Calculated properties

TaNb$_{4}$CrC$_{3}$ (Cm)
functional: SevenNet-0 (machine-learned potential)
mean atomic volume: 13.7 Å3/atom

CO$_{2}$ (P4$_{2}$/mnm), relaxed from P42/mnm
functional: MACE-MPA-0+D3(BJ) (machine-learned potential)
remark: doubtful: it relaxed to a cell whose proportions differ from the given one's by over 8%
mean atomic volume: 17.1 Å3/atom
lab value: CO2 (Pa-3): volume 14.82 Å³/atom (150 K, diffraction)

Co$_{3}$CuInSn (P3m1)
functional: r2SCAN-L
mean atomic volume: 13.6 Å3/atom

Ba3Hf2O7 (I4/mmm)
functional: DFT-r2SCAN
mean atomic volume: 15.7 Å3/atom

V$_{10}$Ru (C2/m), -2% (001) biaxial strain
functional: DFT-HSE06
mean atomic volume: 12.9 Å3/atom

ZrRh$_{3}$B (Pm$\bar{3}$m)
functional: MACE-MPA-0 (machine-learned potential)
mean atomic volume: 14.1 Å3/atom

C20H12N4S4 (C2/c), at 1 GPa
functional: r2SCAN+D3(BJ)
mean atomic volume: 10.2 Å3/atom
lab value: C20H12N4S4 (C2/c) at ambient pressure: volume 11.37 Å³/atom (293 K, diffraction)

CsZnP (P$\bar{6}$m2), -0.8% [1$\bar{1}$00] uniaxial strain
functional: r2SCAN+D3(BJ)
mean atomic volume: 27.5 Å3/atom